Calculated properties

r²SCAN run on KTb2CuS4 (Cmcm) finished: cell volume per atom = 22.9 Å³/atom; vs experimental value: volume 22.82 Å³/atom (diffraction)
r²SCAN+rVV10 run on RbNbO3 (rubidium niobate) (P4mm) finished: cell volume per atom = 13.6 Å³/atom; vs experimental value: RbNbO3 (P-1): volume 17.27 Å³/atom (diffraction)
r²SCAN+rVV10 run on ordered BaSnSe1.5S0.5 (Pm) finished: cell volume per atom = 30.2 Å³/atom
r²SCAN run on NaBaPdH3 (P63/mmc) finished: cell volume per atom = 16.1 Å³/atom
r²SCAN+rVV10 run on TeO2 (I41/a) finished: cell volume per atom = 16.4 Å³/atom; vs experimental value: TeO2 (P41212): volume 14.66 Å³/atom (diffraction)
PBEsol run on ScPdSn (F-43m) finished: cell volume per atom = 21.1 Å³/atom
r²SCAN+rVV10 run on MnS2 (manganese disulfide) (Pnnm) finished: cell volume per atom = 18.5 Å³/atom; vs experimental value: MnS2 (Pa-3): volume 18.76 Å³/atom (diffraction)
r²SCAN run on V2HO (R-3m) finished: cell volume per atom = 8.3 Å³/atom
r²SCAN run on RbIO3 (rubidium iodate) (Cmc2_1) finished: cell volume per atom = 18.7 Å³/atom; vs experimental value: RbIO3 (Pm-3m): volume 18.47 Å³/atom (diffraction)
r²SCAN run on Th3Al2C (P4_132) finished: cell volume per atom = 23.3 Å³/atom
HSE06 run on ordered Ca3GeSe1.5S2.5 (R3m) finished: cell volume per atom = 24.1 Å³/atom
rev-vdW-DF2 run on MgSbS2Br (C2/m) finished: cell volume per atom = 23.3 Å³/atom
r²SCAN run on GaZr2(PO4)3 (R-3c) finished: cell volume per atom = 14.8 Å³/atom
r²SCAN+D4 run on Cu3AuI4 (P-43m) finished: cell volume per atom = 28.4 Å³/atom
r²SCAN run on LaIrGe (P-6m2) finished: cell volume per atom = 22.6 Å³/atom
r²SCAN run on MoCu4Be7 (P3m1) finished: cell volume per atom = 9.7 Å³/atom